Simulation summary

With r2SCAN+SOC, we obtain for MnYSi (space group P4/nmm) a computed band gap of 0.00 eV.
With HSE, we obtain for WOCl4 (space group I4) a computed band gap of 2.57 eV.
With MS2, we obtain for YRu2Ga2B (space group P4/mmm) a computed band gap of 0.00 eV.
Calculations on Ir2HfSc2 (space group P-3m1) with PBEsol+SOC yield a computed band gap of 0.00 eV.
With r²SCAN, we obtain for PtCoO2 (space group R-3m) (at 5 GPa) a computed band gap of 0.00 eV. Measurements on PtCoO2 (delafossite 3R, R-3m) at ambient pressure find a band gap of 0 eV (metallic, no gap).
Calculations on Ag3Rb2FrP2 (space group R-3m) with rMS-RPBEl yield a computed band gap of 1.63 eV.
With HSE, we obtain for MgCs2I2Cl2 (space group I4/mmm) (uniaxial [100] strain of -0.75%) a computed band gap of 4.49 eV.
With r2SCAN+rVV10, we obtain for stannite SnMnCu2S4 (remark: doubtful: the gap is so narrow that the bands may be crossed or inverted) a computed band gap of 0.14 eV. In the lab, it shows a band gap of 1.59 eV (stannite, direct).
Calculations on ordered Mg0.5Hg0.5O (space group R-3m) with r²SCAN yield a computed band gap of 2.40 eV.
With HISS, we obtain for monoclinic TiNi a computed band gap of 0.00 eV. Experiment gives it a band gap of 0 eV (martensite, metallic, no gap).
Calculations on Cd3BeTe4 (space group I-42m) with DFT-LDA yield a computed band gap of 0.94 eV.
Calculations on NbRb2SeCl5 (space group I4mm) (under 6 GPa) with HSEsol yield a computed band gap of 2.15 eV.
With HSE, we obtain for La2SbTe (space group R3m) a computed band gap of 0.00 eV.
With HSE, we obtain for Mg3Ga2O6 (space group R3m) a computed band gap of 4.21 eV.
With HSE06+D3(BJ), we obtain for Pt2SnS2Se4 (space group Cm) a computed band gap of 1.12 eV.
With r²SCAN, we obtain for Fe2LaC2 (space group Fmmm) a computed band gap of 0.00 eV.
Calculations on RuV2Ti (space group F-43m) (under 9 GPa) with GGA-PBEsol yield a computed band gap of 0.00 eV.
With HSE, we obtain for CaSrS2O8 (space group P-3m1) a computed band gap of 7.14 eV.
Calculations on Zr3Mg (space group P-6m2) with HISS+SOC yield a computed band gap of 0.00 eV.
Calculations on CuLaMgP2 (space group P3m1) (-2.4% (11-20) biaxial strain, out-of-plane dimension fixed) with OFR2 yield a computed band gap of 0.54 eV.
Calculations on BaIn2SnO6 (space group R3) with HISS yield a computed band gap of 3.56 eV.
With PBEsol+DMFT, we obtain for Cr2CuRuNi2Ga2 (space group C222) (remark: not the ground state) a computed band gap of 0.00 eV.
Calculations on SnPb2Mg2S5 (space group R3m) (under 3 GPa) with r2SCAN+SOC yield a computed band gap of 0.16 eV.
With DFT-LDA, we obtain for TiSc2Se4 (space group Cmmm) a computed band gap of 0.00 eV.
Calculations on PoGa2S4 (space group I4/m) (+3.6% biaxial strain in the (001) plane, other dimensions held) with r2SCAN+rVV10 yield a computed band gap of 2.00 eV.
Calculations on Zn2PtNiSr (space group Cmcm) with r2SCAN+rVV10 yield a computed band gap of 0.00 eV.
With DFT-LDA, we obtain for AuRhZr2 (space group P4/mmm) a computed band gap of 0.00 eV.
Calculations on hexagonal GeSb4Te7 (space group P-3m1) (uniaxially strained by +2.4% along [1-100], zero transverse strain) with HISS yield a computed band gap of 0.58 eV. When GeSb4Te7 (amorphous) is measured, the optical gap is 0.5 eV (film, optical transmission).
With TM, we obtain for BaAl2ZrO6 (space group P-3m1) a computed band gap of 2.06 eV.
With PBEsol0, we obtain for Al3PAs2 (space group I-4m2) ((110) biaxial strain, ε = +0.8%) a computed band gap of 2.68 eV.
With GGA-PBEsol, we obtain for CuCo3MnZr (space group R3m) a computed band gap of 0.00 eV.
With HSE, we obtain for Ba3Mg2As4 (space group C2/m) a computed band gap of 0.24 eV.